DFT results

Task: estimate the HSE result for In3Ga3P4As2 (C222, orthorhombic) (1 + 1 superlattice).
Answer: calculated energy band gap 1.4 eV

Q: What does HISS give for Hf4ZrTiN2 (Cmmm, orthorhombic) (1 + 1 superlattice)?
A: The calculated energy band gap is 0.0 eV.

Q: What does rVV10 give for HfVSe4 (P-3m1)?
A: The calculated energy band gap is 0.0 eV.

Q: What does HSE give for AgAuGa2S4 (P2221, orthorhombic) (2 + 2 superlattice)?
A: The calculated energy band gap is 1.5 eV.

Q: What does HSE give for Ta6FeRu (C2/m, monoclinic) (2 + 2 superlattice)?
A: The calculated energy band gap is 0.0 eV.

Q: What does GGA-PBEsol give for Pt2Rh2CuAl3 (Pmm2, orthorhombic) (2 + 2 superlattice)?
A: The calculated energy band gap is 0.0 eV.

Q: What does rev-vdW-DF2 give for Zr2Ta2SeSTe6 (P3m1, trigonal) (2 + 2 superlattice)?
A: The calculated energy band gap is 0.0 eV.

Q: What does HSE give for Zr2Mn2Co2SnPb (Pmn21, orthorhombic) (2 + 2 superlattice) (remark: doubtful: the cells may be in different spin or electronic states, so their differences needn't come from the stated change)?
A: The calculated energy band gap is 0.0 eV.

Q: What does PBEsol+D3(BJ) give for SrAsH (R3m, rhombohedral)?
A: The calculated energy band gap is 0.4 eV.

Task: estimate the r²SCAN-L result for Ni5CuSb2 (R-3m).
Answer: calculated energy band gap 0.0 eV

Q: What does HSE give for ScAlTe2 (P-3m1, trigonal) (4 + 4 superlattice)?
A: The calculated energy band gap is 0.0 eV.

Q: What does r²SCAN give for Co4CuAg (P4/mmm, tetragonal) (1 + 1 superlattice)?
A: The calculated energy band gap is 0.0 eV.

Q: What does GGA-PBEsol give for WC-type MoC?
A: The calculated energy band gap is 0.0 eV.
In the lab, MoC (NaCl type, Fm-3m) shows a band gap of 0 eV (a metal, no gap).

Q: What does HISS give for MgCoNiIn (F-43m, cubic)?
A: The calculated energy band gap is 0.0 eV.

Q: What does mBEEF give for BaPbTi2O6 (P4mm, tetragonal) (1 + 1 superlattice) (remark: doubtful: it relaxed to a cell whose proportions differ from the given one's by over 8%)?
A: The calculated energy band gap is 2.1 eV.

Q: What does SG4 give for BaCa2SnO (P4/mmm, tetragonal)?
A: The calculated energy band gap is 0.0 eV.

Task: estimate the HSE06+D3(BJ) result for Zr2TiSnS2Se6 (Cm, monoclinic) (1 + 1 superlattice).
Answer: calculated energy band gap 0.3 eV

Task: estimate the HSE result for Sc4AuCuAgCd (R3m) (1 + 1 superlattice).
Answer: calculated energy band gap 0.0 eV

Q: What does HSE give for IrIn4 (Fmmm, orthorhombic)?
A: The calculated energy band gap is 0.0 eV.

Task: estimate the GLLB-SC result for BiSeI (P63mc, hexagonal).
Answer: calculated energy band gap 2.6 eV
In the lab, BiSeI (Pnma) shows a band gap of 1.31 eV (single crystal, optical measurement).

Task: estimate the r²SCAN result for SrCaAg (Cmcm).
Answer: calculated energy band gap 0.0 eV

Task: estimate the rev-vdW-DF2 result for AgO (C2/m).
Answer: calculated energy band gap 0.0 eV
In the lab, AgO (P21/c) shows a band gap of 1.0 eV (lower end of a quoted experimental range).

Task: estimate the TASK result for ordered Zr0.5Ti0.5Si2 (Amm2, orthorhombic) (1 + 1 superlattice).
Answer: calculated energy band gap 0.0 eV

Task: estimate the GGA-PBEsol result for V2Pd (P4/nmm, tetragonal).
Answer: calculated energy band gap 0.0 eV